Simulation summary

PBEsol predicts that LaCrO3 (space group R-3c) (+3% biaxial strain in the (10-10) plane) has a lattice constant c of 13.51 Å, a density of 6.818 g/cm³, a mean distance to the nearest neighbour of 2.059 Å, a shortest distance from La to its first shell of neighbours of 2.430 Å, a longest distance from La to its first shell of neighbours of 2.752 Å and a strain normal to the (10-10) plane of -3.480 %. Measurements on unstrained LaCrO3 (R-3c) find a = 5.53, c = 13.354 Å (diffraction). Measurements on unstrained LaCrO3 (perovskite, Pnma) find a density of 6.773 g/cm³ (from unit-cell volume).
PBEsol gives NbO₂ (niobium dioxide) (space group Fm-3m, cubic) a density of states within about 0.2 eV of the Fermi level of 1.161 states/eV per atom, a mean Fermi velocity of 1.920 10⁵ m/s, a shear modulus (Hill average) of 65.38 GPa, a Young's modulus (Hill average) of 182.2 GPa, an energy relative to the I41/a structure of 203.5 meV/atom and a Poisson's ratio (Hill average) of 0.394. Experiment gives NbO2 (tetragonal, I41/a) a shear modulus of 97.19 GPa (296 K, Hill average from single-crystal constants, ultrasonic pulse) and a Poisson's ratio of 0.318 (298 K, Hill average from single-crystal constants, ultrasonic pulse).
r2SCAN gives ilmenite-type zinc metastannate (space group R-3, rhombohedral) (+0.5% uniaxial strain parallel to [0001]) a volume of 11.5 Å³/atom.
B3LYP predicts that Ge₂PbS₃ (space group P-3m1, trigonal) has a volume of 23.4 Å³/atom.
SevenNet-l3i5 (machine-learned potential) gives La₂Mg₃O₆ (space group R3m, rhombohedral) (remark: doubtful: the cell is unstable against strain in DFT) a bulk modulus of 95 GPa.
HSE06 predicts that GeS2 (space group I-42d) (+1.5% uniaxial strain along [001]) has a volume of 24.7 Å³/atom. Experiment gives unstrained GeS2 (I-42d) a volume of 22.88 Å³/atom (diffraction).
SevenNet-l3i5 (machine-learned potential) predicts that PdTiGe (space group P-62m, hexagonal) (+2.4% uniaxial strain parallel to [0001]) has an energy relative to the unstrained cell of 1.706 meV/atom and a uniaxial stress, positive in tension of 1.551 GPa.
HSE06 predicts that ScLiK₂Br₆ (space group I4/m, tetragonal) (-0.75% isotropic strain within the (001) plane) has a calculated smallest direct gap of 4.605 eV, an energy relative to the unstrained cell of 0.300 meV/atom and a mean in-plane stress, positive in tension of -0.204 GPa.
AM05 gives rock-salt tin telluride (-0.8% uniaxial strain parallel to [001]) a volume of 31.5 Å³/atom. In experiments on unstrained SnTe (Fm-3m), the volume is 31.55 Å³/atom (diffraction).
HSE06 gives MgZrF6 (space group P4/mmm) (+0.8% biaxial strain in the (001) plane) a volume of 17.0 Å³/atom.
PBEsol predicts that Ruddlesden–Popper Sr3V2O7 (space group I4/mmm) (remark: doubtful) has a volume of 12.1 Å³/atom.
PBEsol gives Pb4SbAsBr2 (space group I-4m2) a volume of 31.2 Å³/atom.